BaPt3In2 [P6/mmm]; r2SCAN; crystallographic density Dx: 12.14 g cm⁻³; E_compound − E_competing phases: 6 meV atom⁻¹; cohesion energy: 4.73 eV per atom; Fermi-level density of states: 0.28 per eV per atom
HoMnO₃ [Pnma]; HSE06 (remark: 4f levels left out); theoretical smallest valence-to-conduction band separation at the same k-point: 2.80 eV [measured: HoMnO3 (P63cm): optical gap 1.35 eV (powder, absorption edge)]
ThGa2 [I41/amd], (103) surface; PBEsol; surface energy γ: 1.48 J m⁻²
ZrIrSi [Pnma], elements: metals; LDA; lowest antisite pair formation energy: 2.63 eV
Ga₂Si₂O₇ [C2/m]; DD-RSH-CAM with spin-orbit coupling; theoretical excess of the smallest direct bandgap over the fundamental bandgap at the DD-RSH-CAM level: 0.04 eV
Zr₂Ni₂Si₃ [Cmcm]; r2SCAN; formation enthalpy: -0.83 eV per atom
1T-HfS₂ [P-3m1]; DD-RSH-CAM with spin-orbit coupling; theoretical bandgap: 2.07 eV [measured: band gap 2.01 eV (CdI2-type layered hexagonal, single crystal, 300 K, optical absorption)]
TmPdGa₅ [P4/mmm]; r2SCAN (remark: 4f moments left out); net spin moment: 0.00 μB/atom
SrMg₂Sb₂ [P-3m1]; HSE06 with spin-orbit coupling where it matters, at 300 K; hole density-of-states effective mass (HSE06): 0.55 m_0
Cu2GaAlTe4 [I-4], (100) surface; r2SCAN+rVV10; surface energy γ: 0.86 J m⁻²
(3 1 0) Pd₃S₄ surface [Fd-3m]; RPBE; surface energy γ: 0.41 J m⁻²
YMnSi₂ [Cmcm]; r2SCAN+rVV10 (remark: the magnetic order is undecided); largest atomic magnetic moment: 2.26 Bohr magnetons; volume magnetization μ0M: 0.00 T; absolute value of the spin polarization at EF: 0.00 %; lowest energy among non-FM spin configurations, referenced to FM: -0.3 meV per magnetic atom
MnFeSi [P3m1]; r2SCAN; volume: 10.6 Å³/atom
MgBeSi₂P₄ [C2]; r2SCAN+rVV10; volume: 18.6 Å³/atom
rock-salt PbPo; r2SCAN+rVV10; formation enthalpy: -0.34 eV per atom
NiRuS₄ [P2₁/c], Znᵢ center; r2SCAN; voltage for inserting one zinc atom: -0.84 V; ΔV on adding one Zn atom: 20.0 Å^3; change in total magnetic moment of the cell on adding one Zn atom: 2 Bohr magnetons